Simulation summary

Formula, Symmetry, Case, Theory, Remark, Result, lab value
CaV5O7, P2_1, -, r2SCAN+U, -, largest atomic moment 2.10 μB; magnetisation 0.00 T; lead of parallel spins over the best other order -162 meV per magnetic atom, -
Fe2WO6, P42/mnm, "(110) surface, on: anion", r2SCAN+U, -, adsorption energy of H on an anion -1.01 eV, -
Na2Ti2Sb2O, I4/mmm, no spin, r2SCAN+rVV10, -, formation energy -1.25 eV/atom, -
HgGe2O5(001) slab, P-1, -, r2SCAN meta-GGA, -, surface energy 0.62 J/m2, -
Ti6In2O, Fm-3m, -, HSE06 hybrid DFT, -, calculated band gap 0.32 eV, -
rhombohedral Al4C3, R-3m, -, an optimally tuned hybrid, -, calculated band gap 2.37 eV, band gap 2.0 eV (approximate value)
PbTb2I2, P-3m1, -, HSE06 hybrid DFT, 4f levels left out, calculated band gap 0.24 eV, -
brownmillerite-type Ca2Al2O5, -, -, "a hybrid's calculation of manganese's light (HSE06 ΔSCF on r2SCAN+U's structure, scaled to measurement)", -, energy of Mn²⁺'s emission 1.943 eV, -